Computed values

compound  symmetry  case  method  remark  result  lab value
ThCd3  -  (0001) film, about 10 Å thick, with Zn for the outermost Cd  r2SCAN+SOC  doubtful  near-Fermi-level density of states (DOS, window half-width ≈ 0.2 eV) 0.530 states/eV per atom  -
wurtzite BN (11-20)  -  3.8-Å-thick slab  PET-OMAD-S (machine-learned potential)  -  specific surface energy 2.70 J m⁻²  -
tetragonal ZnBeO2  I-42d, no. 122  neutral zinc vacancy, 32-atom cell, chemical potentials of the pure elements  MACE-MPA-0 (machine-learned potential)  -  ΔE_f 4.49 eV  -
tetragonal Si3CGe2  I-4m2, no. 119  -  DFT (PBEsol)  -  lattice parameter a 3.621 angstrom; c 15.66 angstrom; mass per unit volume 3.907 g/cc; average nearest-neighbor distance ⟨d_NN⟩ 2.191 angstrom; shortest nearest-neighbor distance 2.054 angstrom  -
orthorhombic ordered Mg0.25Cd0.5Hg0.25Se  Pmm2, no. 25  -  DFT-LDA  -  ΔE_f -0.63 eV/atom  -
α-quartz SiO2  -  -  PBE0@PBE  -  calculated E_gap 8.44 eV  band gap = 9.0 eV (quartz, approximate)
β-Sn (110)  -  16.5-Å-thick slab  DFT-LDA  doubtful: the k-mesh, or the interpolation on it, may be too coarse  near-Fermi-level density of states (DOS, window half-width ≈ 0.2 eV) 0.575 states/eV per atom  -
tetragonal Ni2LaP2 (100)  I4/mmm, no. 139  5.9-Å-thick slab  r2SCAN meta-GGA  -  near-Fermi-level density of states (DOS, window half-width ≈ 0.2 eV) 0.799 states/eV per atom  -
orthorhombic ordered W0.75Mo0.25O3  Pmm2, no. 25  neutral hydrogen interstitial, cell size N_atoms = 32  HSE06@PBE  doubtful: the cells may differ in a second way, such as a distortion that only some of them made, so their differences needn't come from the stated change  calculated largest eigenvalue gap in the neighborhood of the Fermi level 1.689 eV; calculated occupied-unoccupied gap 1.689 eV  -
cubic Al4P3N  P-43m, no. 215  -  DFT (PBEsol)  -  isotropic shear modulus μ (Hill approximation) 54.64 GPa; Young's modulus (Voigt–Reuss–Hill average) 139.5 GPa; highest Γ-point phonon frequency of the simulation cell 518.0 cm^-1; ΔE_mix vs. F-43m AlN and F-43m AlP 169.6 meV/atom; Poisson's ratio ν_H in the Hill approximation 0.277; empirically estimated Vickers hardness 8.251 GPa  -
orthorhombic ordered Sn0.5Ge0.5Se  Pmc2_1, no. 26  2D slab, 5 monolayers  rSCAN  doubtful  VBM depth below vacuum 5.14 eV  -
monoclinic ordered Al0.625In0.375P0.75As0.25  C2, no. 5  -  r2SCAN+D3(BJ)  doubtful: it includes the strain energy of another functional's geometry  ΔE_mix vs. I212121 In4P3As and I212121 Al4P3As 12.59 meV/atom  -
orthorhombic Sc2YN3 (010)  Immm, no. 71  7.0-Å-thick slab  HSE06 hybrid DFT  -  CBM depth below vacuum 2.66 eV  -
CuAl2-type NiTa2  -  -  LAK  -  near-Fermi-level density of states (DOS, window half-width ≈ 0.4 eV) 0.802 states/eV per atom  -
rhombohedral ordered Ge0.75Si0.25 (11-20)  R3m, no. 160  6.0 Å slab, dangling bonds saturated with H  MS2  -  CBM depth below vacuum 3.07 eV  -
rhombohedral MnNb (10-10)  R-3m, no. 166  4.3-Å-thick slab  DFT-LDA  doubtful  workfunction 3.73 eV  -
Ta3Cu  Pm-3m  -  DFT (PBEsol)  -  cell volume per atom 16.3 Å^3/atom  -
trigonal ordered Sn0.2Si0.8C  P3m1, no. 156  -  DFT (PBEsol)  doubtful: it includes the strain energy of another functional's geometry  ΔE_f 0.05 eV/atom  -
orthorhombic Sn2AuSb2 (100)  Aea2, no. 41  13.1-Å-thick slab  PBE+D3(BJ)  -  workfunction 4.18 eV  -
cubic InLiRbCsCl6  F-43m, no. 216  -  DFT (PBE)  doubtful: it includes the strain energy of another functional's geometry  ΔE_mix vs. Fm-3m Rb2LiInCl6 and Fm-3m Cs2LiInCl6 0.926 meV/atom  -
orthorhombic SnSiGeC  Imm2, no. 44  -  DFT (PBEsol)  -  near-Fermi-level density of states (DOS, window half-width ≈ 0.4 eV) 0.326 states/eV per atom  -
monoclinic Ga2AlIn3P3As3 (010)  Cm, no. 8  6.1-Å-thick slab  PET-OMAD-S (machine-learned potential)  -  specific surface energy 0.60 J m⁻²  -
tetragonal Fe2BaPAs (100)  I4mm, no. 107  5.8-Å-thick slab  DFT (PBEsol)  doubtful  near-Fermi-level density of states (DOS, window half-width ≈ 0.2 eV) 1.232 states/eV per atom  -
SnC  -  2D slab  DFT (PBE)  -  CBM depth below vacuum 3.42 eV  -
rhombohedral Ca2NF (11-20)  R-3m, no. 166  5.3-Å-thick slab  DFT (PBE)  -  average nearest-neighbor distance ⟨d_NN⟩ 2.316 angstrom; geometric slab thickness excluding atomic radii 3.350 angstrom; shortest nearest-neighbor distance 2.241 angstrom  -
orthorhombic NbTa2C3 (001)  Immm, no. 71  19.0-Å-thick slab  DFT-LDA  doubtful: it includes the strain energy of another functional's geometry  specific surface energy 3.83 J m⁻²  -
rhombohedral ordered Ga0.5Al0.5P (11-20)  R3m, no. 160  3.9-Å-thick slab  DFT (PBE)  -  VBM depth below vacuum 5.82 eV  -
orthorhombic In2Ba2O5  -  -  SevenNet-0 (machine-learned potential)  -  cell volume per atom 17.7 Å^3/atom  volume = 16.97 Å³/atom (diffraction)
CrSb2  Pnnm  (001) surface, 7.9 Å film  DFT (PBE)  -  workfunction 4.14 eV  -
CsCl-type CsI  Pm-3m  (110) surface, 6.6 Å film  r2SCAN meta-GGA  -  VBM depth below vacuum 5.27 eV  CsI (Pm-3m): ionisation energy = 6.45 eV (photoelectric threshold)
NaLi4ReO6  C2  -  r2SCAN meta-GGA  -  conduction-band effective mass 1.93 m_e  -
Ru  -  (10-10)-oriented slab, thickness ≈ 7 Å, Ir substituted for the outermost Ru  DFT (PBEsol)  -  near-Fermi-level density of states (DOS, window half-width ≈ 0.2 eV) 1.002 states/eV per atom  -